Simulation summary

[r²SCAN] tetragonal Zr-Ni-Sn compound ZrNi₂Sn₂ in P4/nmm: ρλ along the worst axis = 22.9 ×10⁻¹⁶ Ω m²
[HSE06] orthorhombic BaYFe₂O₅ (barium yttrium iron oxide) in Pmma: theoretical band-gap energy = 1.95 eV
[r²SCAN] SrGa2P2 in R-3m: energy separation between the two highest valence bands = 1.55 eV
[r²SCAN] tetragonal Nb-Au-Zn compound NbAu₄Zn in P4/mmm: mean Bader charge on niobium atoms = 1.19 e, mean Bader charge on gold atoms = -0.46 e, mean Bader charge on zinc atoms = 0.65 e
[r2SCAN+U] U2O2Cl5 in Cmmm: single-crystal elastic constant C44 = 2.1 GPa, single-crystal elastic constant C55 = 9.6 GPa, single-crystal elastic constant C66 = 18.2 GPa
[HSE06] monoclinic C₁₀H₁₄O₄Pd in P2₁/c: theoretical band-gap energy = 3.84 eV
[r²SCAN] monoclinic V-Ir compound V₉Ir in C2/m: mean Bader charge on vanadium atoms = 0.26 e, mean Bader charge on iridium atoms = -2.32 e
[HSE06] orthorhombic cesium monofluorophosphate in Pnma: theoretical smallest valence-to-conduction band separation at the same k-point = 6.28 eV, theoretical Eg (with SOC) = 6.29 eV
[r²SCAN] tetragonal Sc-Fe-Cu compound Sc₄FeCu in P4/mmm: orbital-resolved DOS at EF for Sc 3d (eV⁻¹ per Sc atom) = 0.75, orbital-resolved DOS at EF for Fe 3d (eV⁻¹ per Fe atom) = 1.36, orbital-resolved DOS at EF for Cu 3d (eV⁻¹ per Cu atom) = 0.14
[r²SCAN] monoclinic Sc₂HfTiN₄ (scandium hafnium titanium nitride) in P2/m: Sc 3d electron count per atom (filled states) = 1.5, DOS-weighted average of E − EF over occupied Sc 3d states = -4.16 eV, Hf 5d electron count per atom (filled states) = 2.2, DOS-weighted average of E − EF over occupied Hf 5d states = -4.92 eV, Ti 3d electron count per atom (filled states) = 2.4, DOS-weighted average of E − EF over occupied Ti 3d states = -3.71 eV
[r²SCAN] tetragonal Ca₂ScPt₄Ge₃ (calcium scandium platinum germanide) in P4̄m2: Im ε_inter at ħω = 0.5 eV = 72, Im ε_inter at ħω = 0.75 eV = 48, Im ε_inter at ħω = 1 eV = 30, Im ε_inter at ħω = 1.25 eV = 19, Im ε_inter at ħω = 1.5 eV = 17, Im ε_inter at ħω = 2 eV = 9.8
[HSE06] orthorhombic PbCdZnO₄ (lead cadmium zinc oxide) in Imma: theoretical smallest valence-to-conduction band separation at the same k-point = 1.21 eV, theoretical Eg (with SOC) = 1.22 eV, theoretical minimum vertical band gap in the presence of SOC = 1.22 eV
[r²SCAN] monoclinic Mg-Ir-Pt compound Mg₈IrPt₂ in C2/m: reflectivity at 450 nm = 56 %, reflectivity at 550 nm = 61 %, reflectivity at 633 nm = 68 %, reflectivity at 650 nm = 69 %
[r²SCAN] cubic ordered Hf₀.₅Ti₀.₅Fe₂ in F4̄3m: density of states at the Fermi level with spin-orbit coupling = 0.59 per eV per atom, cohesive energy Ec including the spin-orbit interaction = 5.09 eV per atom
[r²SCAN] rhombohedral Nb-Zn-Al compound Nb₂Zn₃Al in R3̄m: plasma frequency ωp = 3.38 eV, square root of the mean-square Fermi velocity = 3.54 ×10⁵ m/s, ρ0λ product = 16.6 ×10⁻¹⁶ Ω m², minimum plasma frequency = 3.36 eV, maximum Drude plasma frequency = 3.40 eV, ρλ along the most favorable axis = 16.1 ×10⁻¹⁶ Ω m²
[r2SCAN+U] triclinic ZnV₂O₄ (zinc vanadium oxide) in P1: volume per atom = 10.7 Å³ per atom [observed: ZnV2O4 (Fd-3m): volume 10.62 Å³/atom (diffraction)]
[r2SCAN+U] orthorhombic Ni₂PdNpO₈ (nickel palladium neptunium oxide) in Cmmm: magnetic moment on the nickel atom = 1.54 μB, magnetic moment on the palladium atom = 0.17 μB, magnetic moment on the neptunium atom = 0.94 μB
[r²SCAN] CsCl-type CdLa: La 5d electron count per atom (filled states) = 2.6, DOS-weighted average of E − EF over occupied La 5d states = -1.38 eV, La 4f electron count per atom (filled states) = 0.1, DOS-weighted average of E − EF over occupied La 4f states = -0.87 eV, Cd 4d electron count per atom (filled states) = 9.9, DOS-weighted average of E − EF over occupied Cd 4d states = -8.90 eV
[r2SCAN+rVV10] Ba3TeS2 in Immm: theoretical minimum vertical band gap in the presence of SOC = 2.07 eV
[r2SCAN+U] monoclinic YWO₄ (yttrium tungsten oxide) in C2: electron effective mass in a direction tilted 2 degrees from the a axis = 1.2 m_0, electron m* (∥ b) = 5.5 m_0, electron effective mass at 2° from the normal to the ab plane = 15 m_0
[r²SCAN] orthorhombic LaSc₄S₆ (lanthanum scandium sulfide) in Cmcm: EFG Vzz (La) = 12.9 ×10²¹ V/m², La-site field-gradient asymmetry parameter = 0.58, modulus of the lanthanum nuclear quadrupole coupling e²Qq/h = 64.2 MHz, highest La NQR frequency = 13.3 MHz
[r²SCAN] tetragonal Y-Pd-In compound YPd₁₄In in P4/mmm: Pd–Pd nearest-neighbor distance = 2.77 angstrom, nearest-neighbour bond length d(Pd–In) = 2.82 angstrom, nearest-neighbour bond length d(Y–Pd) = 2.82 angstrom
[r²SCAN] monoclinic bismuth(III) oxide in P2₁/c: electron density-of-states effective mass = 1.9 m_0, conduction band effective density of states Nc at room temperature = 6.7e+19 per cm³, spacing of the two lowest CBs = 0.00 eV, hole eff. mass = 2.3 m_0, density-of-states mass md* for holes = 3.1 m_0, NV (300 K) = 1.4e+20 per cm³
[r²SCAN] MnUSe3 in Cmcm: bulk/shear modulus ratio = 2.15, longitudinal acoustic velocity = 3.90 km/s, transverse wave speed cT = 2.09 km/s, mean sound velocity vm = 2.34 km/s, Debye temperature θD = 244 K, glass limit of κ_lat = 0.55 W/(m K)
[r²SCAN] EuZn13 in Fm-3c: orbital-resolved DOS at EF for Eu 5d (eV⁻¹ per Eu atom) = 0.48, orbital-resolved DOS at EF for Eu 4f (eV⁻¹ per Eu atom) = 0.22, orbital-resolved DOS at EF for Zn 3d (eV⁻¹ per Zn atom) = 0.004
[r2SCAN+rVV10] tetragonal Sr₈AuP₅ (strontium gold phosphide) in I4̄: formation energy relative to the convex hull = 0.0 meV/atom, atomization energy per atom = 3.89 eV per atom, theoretical density = 4.40 g/cm³, formation energy per atom including spin-orbit coupling = -1.234 eV per atom
[r²SCAN] Ti2RhGa3 in P63/mmc: modulus of elasticity in shear = 61.3 GPa, Young's modulus E = 160 GPa, Poisson ratio (ν) = 0.30, theoretical density = 7.36 g/cm³, B = 133 GPa, Ranganathan–Ostoja-Starzewski anisotropy index = 0.49
[r²SCAN] hexagonal Ru-Pt compound Ru₃Pt in P6̄m2: orbital-resolved DOS at EF for Ru 4d (eV⁻¹ per Ru atom) = 0.67, orbital-resolved DOS at EF for Pt 5d (eV⁻¹ per Pt atom) = 0.82
[r²SCAN] TiTaPt2 in P4/mmm: density of states at the Fermi level with spin-orbit coupling = 0.69 per eV per atom, cohesive energy Ec including the spin-orbit interaction = 6.41 eV per atom
[r²SCAN] Ni5SnS in P4/mmm: mean Bader charge on nickel atoms = 0.04 e, mean Bader charge on tin atoms = 0.53 e, mean Bader charge on sulfur atoms = -0.74 e
[r²SCAN] SrCuGaGe2 in I-4m2: Im ε_inter at ħω = 3 eV = 15, Im ε_inter at ħω = 5 eV = 7.9
[r²SCAN] Co2NiPd in P4/nmm: L* = 86, redness (a*) = 1, CIE b* = 2, C*ab = 2